Computed values

Calculations on Sn2Si3C4Ge (P3m1) (+1% uniaxial strain along [11-20], other dimensions held) with DFT-HSE06 yield a computed E_gap of 0.00 eV.
Calculations on AuCs2As (No. 63) (pressure: 6 GPa) with DFT-r2SCAN yield a lowest q = 0 optical phonon frequency ν_opt (minus sign if imaginary) of 47.48 cm-1.
Calculations on NaLuPo2 (R-3m) with revTPSS yield a conduction-band effective mass of 0.42 mₑ.
Calculations on ZrMgNa2Se4 (No. 10) (-0.5% (010) biaxial strain) with HSE12 yield a computed E_gap of 1.77 eV.
With optB88-vdW, we obtain for MoTa2Ti (No. 225) an atomic volume of 17.0 Å³ per atom.
Calculations on A15 Nb3Pt (Pm-3n) with HSE03 yield an electronic density of states near the Fermi level (within about 0.2 eV) of 1.149 states/eV per atom.
Calculations on ordered Ga0.8Al0.2P0.6As0.4 (No. 160) (-1.5% (10-10) biaxial strain) with DFT-PBEsol yield a lowest q = 0 optical phonon frequency ν_opt (minus sign if imaginary) of 44.87 cm-1.
With DFT-PBEsol, we obtain for MnTi4 (No. 87) a B_0 of 134 GPa.
Calculations on WZn3N4 (No. 121) with PET-OMat-S (machine-learned potential) yield an atomic volume of 12.6 Å³ per atom.
Calculations on Ag2Se (disilver selenide) (No. 63) with DFT-HSE06 yield a computed E_gap of 1.43 eV. Experiment gives Ag2Se (P212121) a band gap of 0.15 eV.
Calculations on NbRu2Al (Fm-3m) (+1.6% uniaxial strain along [001], other dimensions held) with DFT (LDA) yield an electronic density of states near the Fermi level (within about 0.2 eV) of 0.086 states/eV per atom, a strain-induced change in total energy of 4.844 meV atom⁻¹ and a σ (uniaxial, tension positive) of 6.782 GPa.
With DFT-r2SCAN, we obtain for VTa4CN4 (No. 156) a phonon-induced electrical resistivity parallel to the basal plane at 300 K of 22.18 uOhm cm, an electron-phonon coupling constant λ of 0.306 and an electron mean free path (EMFP) at 300 K of 7.507 nm.
With DFT-r2SCAN, we obtain for Pt3ScLu2Li3Si3 (No. 44) (remark: without LO-TO splitting) a highest-frequency Γ mode without LO–TO splitting of 405 cm-1.
With DFT-r2SCAN, we obtain for Ga2ZnSeSTe2 (No. 1) ((100) biaxial strain, ε_∥ = -3%, ε_⊥ = 0) a strain-induced change in total energy of 15.82 meV atom⁻¹ and a half-trace of the in-plane stress tensor (compression negative) of -3.383 GPa.
With DFT-PBEsol, we obtain for ordered Sr0.25Ca0.75Sb2 (No. 8) a computed E_gap of 0.00 eV.
Calculations on YBaSb (No. 129) with DFT-PBEsol yield a lowest q = 0 optical phonon frequency ν_opt (minus sign if imaginary) of 48.78 cm-1.
With DFT-HSE06, we obtain for LaY (No. 164) (remark: without LO-TO splitting) a highest-frequency Γ mode without LO–TO splitting of 133 cm-1.
With r²SCAN0+SOC, we obtain for In3AlAsP3 (Pmm2) an atomic volume of 24.5 Å³ per atom.
Calculations on ordered BaSrTiTe1.5Se2.5 (No. 1) with DFT-PBEsol yield an atomic volume of 31.7 Å³ per atom.
With MACE-MPA-0 (machine-learned potential), we obtain for LiNbO3-type magnesium titanium trioxide (No. 161) a stiffness matrix element C44 of 63.45 GPa, a ν_H of 0.290, a longitudinal sound speed in the polycrystalline material of 8.247 km s⁻¹, a transverse wave speed c_T in a polycrystalline solid of 4.487 km s⁻¹ and a Debye temperature from elastic constants of 678.4 K. In experiments on MgTiO3 (R-3), the Debye temperature is 687 K (from elastic constants, from the density and sound velocities measured by Liebermann). In experiments on MgTiO3 (ilmenite structure, R-3), the longitudinal speed of sound is 8.38 km/s (polycrystal) and the transverse speed of sound is 4.49 km/s (polycrystal).
Calculations on SrIr2B2 (Fddd) with HSE12s yield an electronic density of states near the Fermi level (within about 0.2 eV) of 0.115 states/eV per atom.
Calculations on ordered AlP0.8As0.2 (No. 119) with GFN1-xTB (tight binding) yield a B_0 of 69 GPa.
With PET-OMat-S (machine-learned potential), we obtain for WAs2 (tungsten diarsenide) (No. 12) a lowest q = 0 optical phonon frequency ν_opt (minus sign if imaginary) of 123.5 cm-1.
Calculations on Mn3SnGe2 (P6/mmm) with HSE12s (remark: doubtful: it relaxed to a cell whose proportions differ from the given one's by over 8%) yield a net magnetic moment μ of 2.13 μB per atom.